{"formula": "gallium(III) sulfide", "sg": "P-3m1, no. 164", "case": "in the In2S3 lattice", "xc": "r2SCAN", "theoretical direct gap E_g,dir [eV]": 0.881, "experiment": "unstrained Ga2S3 (Cc): band gap 3.2 eV"}
{"formula": "lutetium tantalate", "sg": "P-4m2, no. 115", "case": "pressurized to 6 GPa", "xc": "PBE", "theoretical direct gap E_g,dir [eV]": 2.873}
{"formula": "PrBiTe2Cl2", "sg": "P4mm, no. 99", "case": "+1% uniaxial deformation along [110]", "xc": "HSE03", "max. atomic spin moment m_s [Bohr magnetons]": 1.911}
{"formula": "RuMnS4", "sg": "Cmmm, no. 65", "xc": "LDA", "remark": "not the ground state", "electronic density of states near the Fermi level (within about 0.2 eV) [states/eV per atom]": 0.873, "spin polarisation in the vicinity of the Fermi level [%]": -20.39, "max. atomic spin moment m_s [Bohr magnetons]": 1.459}
{"formula": "MoSeTe", "sg": "P-6m2, no. 187", "case": "shear strain of +4.5% between the [11-20] and [0001] directions", "xc": "optB88-vdW", "lowest zone-center optical phonon frequency (negative if imaginary) [cm^-1]": 14.19}
{"formula": "Pt8Ge3Si5", "sg": "Pm, no. 6", "case": "biaxially strained by -0.5% in the (001) plane", "xc": "PBEsol", "unit cell dimension a [Å]": 5.636, "b-axis lattice constant [Å]": 3.607, "unit-cell edge length c [Å]": 12.08, "crystal density [g/cm3]": 12.98, "⟨d_NN⟩ [Å]": 2.443, "minimum first-shell distance around Ge [Å]": 2.483}
{"formula": "cubic BaSnO3", "sg": "Pm-3m", "case": "-1.2% biaxial strain in the (110) plane", "xc": "PBE", "total energy per atom referenced to zero strain [meV per atom]": 4.099, "average in-plane normal stress (+ tensile, − compressive) [GPa]": -3.666}
{"formula": "Ge6SiO8", "sg": "P63mc, no. 186", "xc": "PBEsol", "remark": "doubtful", "hole effective mass m_h* harmonically averaged over directions [m0]": 3.158}
{"formula": "SiO2", "sg": "C2/c", "case": "+0.8% biaxial strain in the (010) plane", "xc": "PBEsol", "effective mass of electrons [m0]": 0.54, "experiment": "SiO2 (amorphous): electron mass 0.5 m_e (film, tunnelling effective mass, thermally grown thin oxide, Fowler-Nordheim tunnelling)"}
{"formula": "HfSSe", "case": "two-dimensional structure, +2.25% in-plane biaxial strain", "xc": "PBE", "remark": "without LO-TO splitting", "ω_max(Γ) [cm^-1]": 288}
{"formula": "NaLiTaNbO6", "sg": "R3, no. 146", "case": "biaxially strained by +1.5% in the (0001) plane", "xc": "PBEsol", "hole effective mass m_h* harmonically averaged over directions [m0]": 2.653, "total energy per atom referenced to zero strain [meV per atom]": 2.876, "average in-plane normal stress (+ tensile, − compressive) [GPa]": 2.984}
{"formula": "Ti5Cr2Rh", "sg": "I4/mcm", "xc": "PBE", "V/N [Å³/atom]": 15.5}
{"formula": "Rb2TeCl3Br3", "sg": "R3m, no. 160", "xc": "PBEsol", "hole effective mass m_h* harmonically averaged over directions [m0]": 1.597}
{"formula": "In3Ga3NAs5", "sg": "Pm, no. 6", "case": "+1.6% uniaxial deformation along [001]", "xc": "LDA", "V/N [Å³/atom]": 22.7}
{"formula": "MnZnO3", "sg": "R32", "case": "-3% biaxial strain in the (0001) plane", "xc": "PBEsol", "V/N [Å³/atom]": 9.3}
{"formula": "Mg10SSe8Te", "sg": "Cm", "xc": "PET-MAD-S 1.6 (machine-learned potential)", "ΔE_f [eV per atom]": -1.44}
{"formula": "Ba2HfZrO6", "sg": "P4/mmm, no. 123", "case": "+3% uniaxial deformation along [100]", "xc": "PBE", "unit-cell edge length c [Å]": 4.196, "crystal density [g/cm3]": 6.972, "⟨d_NN⟩ [Å]": 2.279, "minimum first-shell distance around O [Å]": 2.098, "longest O bond length in the first coordination shell [Å]": 2.144, "average transverse strain [%]": -0.692}
{"formula": "Cd2HgZnS4", "sg": "P3m1, no. 156", "case": "P3m1 configuration, 40% heteroatomic pairs", "xc": "Stillinger-Weber (force field)", "energy per atom referenced to the P3m1-ordered phase with 20% unlike pairs [meV per atom]": 1.173}
{"formula": "rhombohedral germanium selenide", "sg": "R3m, no. 160", "xc": "PET-OMat-S (machine-learned potential)", "lowest zone-center optical phonon frequency (negative if imaginary) [cm^-1]": 109.1}
{"formula": "NaInTe2", "sg": "I4/mcm, no. 140", "xc": "PBE", "lowest zone-center optical phonon frequency (negative if imaginary) [cm^-1]": 33.23}
{"formula": "AlB2N3", "sg": "Fmm2, no. 42", "xc": "r²SCAN+rVV10", "hole effective mass m_h* harmonically averaged over directions [m0]": 1.099}
{"formula": "1T-tungsten disulfide", "xc": "rev-vdW-DF2", "electronic density of states near the Fermi level (within about 0.2 eV) [states/eV per atom]": 0.374, "mean Fermi speed [10⁵ m/s]": 4.432, "E − E(R-3m) [meV per atom]": 5.88}
{"formula": "fcc copper", "xc": "LAK", "V/N [Å³/atom]": 12.2, "experiment": "volume 11.50 Å³/atom (diffraction)"}
{"formula": "rocksalt cesium iodide", "case": "biaxially strained by +3% in the (001) plane", "xc": "PBE", "remark": "without LO-TO splitting", "ω_max(Γ) [cm^-1]": 59, "experiment": "unstrained CsI (Pm-3m): highest zone-centre phonon 63.7 cm⁻¹ (give or take 1.7)"}